Computed values

| crystal | symmetry | method | average volume per atom [Å3/atom] | experiment |
|---|---|---|---|---|
| InCuSiTe4 | I-4 | r2SCAN+rVV10 | 31.0 | - |
| Ti6ZnN4 | Cmcm | revTPSS | 11.2 | - |
| Sc3AgNa2Se6 | P-31m | r2SCAN+rVV10 | 22.2 | - |
| SmIr2B2 | Fddd | r2SCAN | 14.8 | - |
| Ga10La3Li | Pmmm | r2SCAN+rVV10 | 20.7 | - |
| InGaS3 | Cmc21 | HSE06+D3 | 21.5 | - |
| Ni4Ga3Si | R3 | r2SCAN | 11.9 | - |
| Nb6Mg3O11 | P-3m1 | PBEsol | 11.7 | volume = 11.80 Å³/atom (diffraction) |
| tricalcium tungstate | P21/c | r2SCAN | 12.8 | volume = 12.91 Å³/atom (diffraction) |
| La10Te19 | P42/n | r2SCAN+rVV10 | 32.6 | - |
| rhombohedral indium(III) oxide | - | r2SCAN+rVV10 | 12.6 | volume = 12.61 Å³/atom (diffraction) |
| Bi2Si2O7 | C2/m | r2SCANh | 13.8 | - |
| ordered Sr1.75Ca0.25MnFeO6 | R3m | r2SCAN | 11.1 | - |
| Bi3Gd | P63/mmc | r2SCAN+rVV10 | 29.8 | - |
| Ni5Ge3 | C2/c | revTPSS | 11.9 | - |
| Al5Ag | P-3m1 | r2SCAN | 16.1 | - |
| Ca15Cu16CoO32 | C2/m | r2SCAN+U | 11.6 | - |
| EuRbAsSe3 | P21/c | r2SCAN+rVV10 | 29.3 | - |
| VMgLa2O6 | R-3 | r2SCAN | 11.9 | - |
| GaHg2AgSe4 | I-42m | r2SCAN | 27.2 | - |
| half-Heusler BiMgLi | - | r2SCAN | 25.9 | - |
| CsTe4 | P21/c | r2SCAN+rVV10 | 40.5 | - |
| Ru2NbTi | Fm-3m | r2SCAN+rVV10 | 15.0 | - |
| MnHg3Ag8Ge4O16 | Imm2 | r2SCAN | 14.7 | - |